Simulation summary

[MACE-MPA-0 (machine-learned potential)] ZrHf2NbSi4 [Pmmm]: lowest optical phonon frequency at Γ (imaginary shown as negative) = -95.53 cm^-1
[PET-OMat-S (machine-learned potential)] CoFePt2Ni4 [Pmmm, No. 47]: lowest optical phonon frequency at Γ (imaginary shown as negative) = 96.44 cm^-1
[LDA] NbAs [I41md]: volume = 16.8 Å3/atom; vs experiment: volume = 17.39 Å³/atom (diffraction)
[PBE] CoPtNi [Imm2, No. 44], under biaxial strain of +2% in the (001) plane: largest Pt–ligand distance in the first coordination shell = 2.706 Å, perpendicular strain ε_⊥ along the (001) normal = -1.520 %
[PET-MAD-S 1.6 (machine-learned potential)] MgCu2Se2 [P-4m2, No. 115], +0.5% uniaxial deformation along [100]: volume = 19.6 Å3/atom
[RPBE] YIn2Al2N5 [Cm, No. 8], -1% uniaxial deformation along [010]: effective mass of electrons = 0.23 m0
[PBEsol] HgCdS2 [P4/mmm, No. 123], in the unit cell of HgZnS2: average nearest-neighbour interatomic distance = 2.627 Å, average nearest-neighbor distance at the 6-coordinate Cd site = 2.637 Å
[PET-OMat-S (machine-learned potential)] PtSi5C5Sn [P3m1, No. 156], +1.6% uniaxial deformation along [1-100]: strain energy per atom = 2.779 meV atom⁻¹, longitudinal stress in uniaxial tension (+) or compression (−) = 4.444 GPa
[PBEsol] BaFe2S3 [Cmcm, No. 63], applied [100]–[001] shear of +3%: calculated energy gap = 0.00 eV; vs experiment: unstrained BaFe2S3 (Cmcm): band gap = 0.16 eV (Arrhenius fit of resistivity)
[PET-OMAD-S (machine-learned potential)] Zn3As2 [Pn-3m], at 3 GPa: volume = 19.2 Å3/atom; vs experiment: Zn3As2 (Pn-3m) at ambient pressure: volume = 19.61 Å³/atom (diffraction)
[PBE] TiNbB2 [P4/mmm]: density = 5.644 g/cc, average nearest-neighbour interatomic distance = 2.283 Å, a = 3.235 Å, cell parameter along the c axis = 4.566 Å, average nearest-neighbor distance at the 6-coordinate B site = 2.286 Å
[PBE] WAs2 (tungsten diarsenide) [C2/m, No. 12], -1.5% uniaxial deformation along [100]: a = 9.034 Å, b = 3.365 Å, cell parameter along the c axis = 7.755 Å, density = 10.74 g/cc, average nearest-neighbour interatomic distance = 2.553 Å, shortest bond length from As to its first coordination sphere = 2.441 Å; vs experiment: WAs2 (C2/m): a = 9.079, b = 3.318, c = 7.692 Å (on the paper's own axes)